| formula | space group | case | experiment | functional | remark | result |
|---|---|---|---|---|---|---|
| Mg2Sn4CN | P-3m1 | - | - | DFT (LDA) | doubtful: it includes the strain energy of another functional's geometry | E_f 0.35 eV/atom |
| Ti2Ni2In | P4/mbm | - | - | PBEsol+SOC | - | density of states within about 0.2 eV of the Fermi energy 0.659 states/eV per atom |
| LaYMnRh2 | Imm2 | - | - | DFT-r2SCAN | - | mass per unit volume 7.601 g/cc; mean NN distance 2.756 angstrom |
| ordered PbZnS1.5Te0.5 | R3m | in the unit cell of Pb2Cd2S3Te | - | DFT-r2SCAN | - | electron band mass 0.81 m_e |
| RbScGaF7 | Immm | - | - | vdW-DF2 | doubtful: it includes the strain energy of another functional's geometry | relative energy vs. Amm2 ordering -7.933 meV/atom |
| gamma-Ca2SiO4 | Pnma | - | - | DFT-r2SCAN | - | direction-averaged hole mass mh (harmonic mean) 3.393 m_e |
| VNbO4 | P-4m2 | - | - | DFT-r2SCAN | - | density of states within about 0.2 eV of the Fermi energy 0.049 states/eV per atom; DOS spin polarization near EF 67.86 %; highest spin moment of any atom 1.845 μ_B |
| Hf4NbMoN6 | Amm2 | - | - | DFT (LDA) | - | density of states within about 0.4 eV of the Fermi energy 0.332 states/eV per atom |
| ZrWSnS6 | P3m1 | - | - | r2SCAN+rVV10 | - | average volume per atom 21.2 Å^3/atom |
| C6H10O6 | C2 | under 4 GPa pressure | C6H10O6 (C2) at ambient pressure: volume 9.23 Å³/atom (296 K, diffraction) | r2SCAN+D3(BJ) | - | average volume per atom 7.5 Å^3/atom |
| C6H3Cl3 | C2/c | -0.8% (001) biaxial strain | - | PBEsol+D3(BJ) | - | electron band mass 5.32 m_e |
| Sc4SiS4 | Cc | - | - | DFT-r2SCAN | - | E_f -1.59 eV/atom |